DFT results

r2SCAN run on Fe3Ga intermetallic in Immm, -1% strain applied along the [010] axis finished: magnetization M = 1.91 μ_B/atom
PET-OMat-S (machine-learned potential) run on MnGa in P213 finished: lowest optical phonon frequency at Γ (imaginary shown as negative) = 86.59 1/cm
RS-DDH+SOC run on orthorhombic BiVO4 finished: theoretical minimum direct band gap = 3.706 eV
SCAN+rVV10 run on AgHSe in Aem2, +3% biaxial strain in the (100) plane finished: E(ε) − E(0) = 2.160 meV per atom, mean in-plane stress σ∥ (positive = tensile) = 0.650 GPa
r2SCAN0 run on hafnium tin platinum sulfide Hf2SnPtS8 in P3m1 finished: theoretical energy band gap = 2.40 eV
r2SCAN+rVV10 run on MnNi3 in R-3m finished: density of states within about 0.4 eV of the Fermi energy = 0.625 states/eV per atom, spin polarisation of the electronic states near the Fermi level = -26.57 %, largest local magnetic moment (spin contribution) = 3.609 μ_B [expt.: MnNi3 (alloy, Pm-3m): ordered moment = 3.2 μB (for Mn, Neutron diffraction)]
SCAN run on Ge6S3Se2Te in C2/m (remark: doubtful: it includes the strain energy of another functional's geometry) finished: ΔEf = -0.15 eV per atom
PBEsol0 run on BaMg2SbBi in P3m1 finished: theoretical minimum direct band gap = 2.056 eV
PET-MAD-S 1.6 (machine-learned potential) run on strontium gold arsenide SrAuAs in P63/mmc finished: ΔEf = -1.05 eV per atom
GW (G0W0@HSE06) run on strontium lead tin oxide SrPbSn2O6 in R3 finished: theoretical energy band gap = 4.39 eV
rVV10 run on Hf2TiSe3S3 in P1, at 3 GPa finished: atomic volume = 21.8 Å³ per atom
r2SCAN run on Sc2AlN3 in I4/mmm finished: lowest optical phonon frequency at Γ (imaginary shown as negative) = -29.48 1/cm
SevenNet-l3i5+D3(BJ) (machine-learned potential) run on LiZnSbO4 in I-4 (remark: without LO-TO splitting) finished: highest-frequency Γ mode without LO–TO splitting = 703 1/cm
HSE06 run on Mg3ZnSi2O8 in R-3m, in the Mg3ZnGe2O8 lattice finished: theoretical minimum direct band gap = 5.142 eV
r2SCAN run on potassium strontium rhodium hydride KSrRhH6 in F-43m, (110) biaxial strain, ε = +3% finished: total (electronic + ionic) dielectric constant = 8.5
r2SCAN run on calcium zirconium selenide Ca6ZrSe8 in Fm-3m finished: lowest optical phonon frequency at Γ (imaginary shown as negative) = 78.55 1/cm, mean κ_lat (T = 300 K) = 4.261 W/(m·K), κl,avg (300 K, no isotope scattering) = 4.395 W/(m·K)